{"compound": "Mn₃NZn antiperovskite (111)", "method": "r²SCAN", "vacuum work function [eV]": 4.61}
{"compound": "N₃NaSi₂", "space_group": "Cmc2₁, No. 36", "method": "diffusion Monte Carlo on cohesion (with LDA's fixed nodes, against r2SCAN)", "DMC correction to the cohesive energy [eV per atom]": 0.04}
{"compound": "AsGaRh₂ (101)", "space_group": "Pmn2₁, No. 31", "method": "r²SCAN", "surface energy γ [J/m²]": 1.23}
{"compound": "Mg3B7O13Cl", "space_group": "F-43c", "method": "r²SCAN", "formation energy per atom [eV per atom]": -2.71}
{"compound": "Al₃Ni₂Y (112̄1)", "space_group": "P6/mmm, No. 191", "system": "no spin", "method": "r²SCAN", "surface energy γ [J/m²]": 1.87}
{"compound": "AlMn₂Pd₂Zn", "space_group": "P4/mmm, No. 123", "method": "r²SCAN", "net spin moment [Bohr magnetons per atom]": 1.41}
{"compound": "Mg3Sc2N4", "space_group": "P63/mmc", "method": "r²SCAN", "V/N [Å³/atom]": 11.9}
{"compound": "YZn₂ (031)", "space_group": "Imma, No. 74", "method": "r²SCAN", "remark": "perhaps lowered by a distortion", "surface energy γ [J/m²]": 1.33}
{"compound": "MgPo", "space_group": "P6₃mc, No. 186", "method": "r²SCAN", "computed band-gap energy [eV]": 1.78}
{"compound": "Cs4RbAu5", "space_group": "I4/m", "method": "GLLB-SC", "computed E_g,dir − E_g (GLLB-SC) [eV]": 0.00}
{"compound": "OScZn", "space_group": "P3, No. 143", "method": "r²SCAN", "formation energy per atom [eV per atom]": -2.23}
{"compound": "K₅Te₁₂Ti₆ (001)", "space_group": "C2/m, No. 12", "method": "r2SCAN+rVV10", "vacuum work function [eV]": 1.32}
{"compound": "Ag₃RuS₈", "space_group": "P2/m, No. 10", "method": "optB86b-vdW", "computed band-gap energy [eV]": 0.00}
{"compound": "K₃Mo₂Nb₂O₁₂Sr", "space_group": "C2/c, No. 15", "method": "r²SCAN", "bulk modulus [GPa]": 194}
{"compound": "InWN3", "space_group": "Cmme", "method": "AFQMC on the volume (with the RPA's size correction)", "V_AFQMC [Å³/atom]": 19.38, "relative change in cell volume on going from DFT to auxiliary-field QMC [%]": -0.9, "B_AFQMC [GPa]": 110}
{"compound": "Cs₂NiO₃", "space_group": "Cmce, No. 64", "method": "r²SCAN", "computed band-gap energy [eV]": 0.33}
{"compound": "BHf₃", "space_group": "Pmn2₁, No. 31", "method": "r²SCAN", "V/N [Å³/atom]": 17.6}
{"compound": "Mn₁₂Nb₂Ti₃Zr", "space_group": "P6̄2m, No. 189", "system": "double counting: fixed, bands: r2scan, kelvin: 600", "method": "r2SCAN+DMFT at 600 K with a fixed double counting, paramagnetic", "PM-state E_gap (DMFT) [eV]": 0.0, "largest persistent on-site moment along one axis in the paramagnetic DMFT solution [Bohr magnetons]": 0.89, "largest DMFT instantaneous local moment m_inst along the spin quantisation axis [Bohr magnetons]": 2.24}
{"compound": "Fe₅Li₃Te₁₀Y₂", "space_group": "C2/m, No. 12", "method": "r²SCAN", "formation energy per atom [eV per atom]": -0.63}
{"compound": "NaAgSn2F10·2H2O", "space_group": "C2/m", "method": "r²SCAN", "bulk modulus [GPa]": 21}
{"compound": "Be2SiO4", "space_group": "Pmn21", "system": "temperature: 300", "method": "Boltzmann equation in PET-MAD, on a structure that the potential relaxed and DFT didn't", "MLIP-BTE fraction of phonon thermal conductivity arising from intermode tunneling at 300 K [%]": 0.37, "τ_4ph⁻¹/τ_tot⁻¹ for heat-carrying phonons at T = 300 K (machine-learned potential, Boltzmann equation) [%]": 2.0, "MFP below which phonons contribute 50% of κ_lat at 300 K (ML potential, BTE) [nm]": 144.8, "phonon thermal conductivity along a at 300 K from the BTE with MLIP force constants [W/m-K]": 61.04, "lattice contribution to the thermal conductivity along b at 300 K (Boltzmann transport, ML interatomic potential) [W/m-K]": 79.06, "κ_L along c at 300 K (MLIP-BTE) [W/m-K]": 95.15}
{"compound": "Mn₃NPt antiperovskite", "method": "r²SCAN", "bulk modulus [GPa]": 140}
{"compound": "BiPd", "space_group": "P6₃/mmc, No. 194", "system": "no spin", "method": "r2SCAN+rVV10", "V/N [Å³/atom]": 23.6, "observed": "BiPd (Cmc21): volume 20.90 Å³/atom (diffraction)"}
{"compound": "NiV₂", "space_group": "P4/nmm, No. 129", "method": "r²SCAN", "density [g/cm^3]": 7.26, "cohesive energy [eV per atom]": 4.79, "total density of states (TDOS) at E_F [per eV per atom]": 1.015}